Compound	Space group	Case	Functional	Remark	Result	lab value
gamma-TiAl	P4/mmm	substitutional Zr on the Ti site, 12.5% Zr doping	GGA-PBEsol	-	a-axis lattice constant 2.822 angstrom; cell parameter along the c axis 4.059 angstrom; avg. dopant–NN distance (12 neighbors) 2.871 angstrom; atomic volume change ΔΩ/Ω0 2.476 %	-
rhombohedral KO₃Br	R3m	(112̄0) slab, 12.1 Å thick film	GGA-PBEsol	-	valence band maximum below the vacuum level 6.5 eV	-
orthorhombic PtNiSi₂	Pmn2₁	(010) slab, 16.2 Å thick film	PW91	-	calculated VBM–CBM gap 0.0 eV	-
rhombohedral LiNbS₃	R3c	(112̄0) slab, 12.6 Å thick film	GGA-PBEsol	-	valence band maximum below the vacuum level 6.1 eV	-
hexagonal MnSe	P6₃/mmc	-	GGA-PBE	not the ground state	total magnetic moment per atom 2.1 μB/atom	-
PdPtSTe	R3m	-	rev-vdW-DF2	-	formation energy per atom -0.3 eV/atom	-
HfTiSi2C4	P3m1	(11-20) surface, 8.1 Å film	rev-vdW-DF2	-	calculated VBM–CBM gap 0.9 eV	-
orthorhombic Ni₂InBi	Pmn2₁	-	GGA-PBEsol	-	a-axis lattice constant 4.014 angstrom; cell length b 6.383 angstrom; cell parameter along the c axis 5.287 angstrom; ρ_calc 10.82 g cm⁻³; average nearest-neighbor distance 2.602 angstrom; min. internuclear distance 2.539 angstrom	-
trigonal CoCuAl	P3m1	(112̄0) slab, 4.0 Å thick film	GGA-PBE	-	calculated VBM–CBM gap 0.0 eV	-
cubic LuH₂	-	-	LDA	-	density of states within about 0.4 eV of the Fermi energy 0.198 states/eV per atom	-
alpha-GeSe	-	two-dimensional crystal, 2 layers thick	LDA	-	valence band maximum below the vacuum level 5.0 eV	GeSe (orthorhombic (GeS-type, Pnma)): ionisation energy = 5.47 eV (photoemission)
NiFeSb	R3m	Co substituting for Ni, 1 in 8	PET-OMat-S (machine-learned potential)	doubtful	ΔE_sub -0.1 eV	-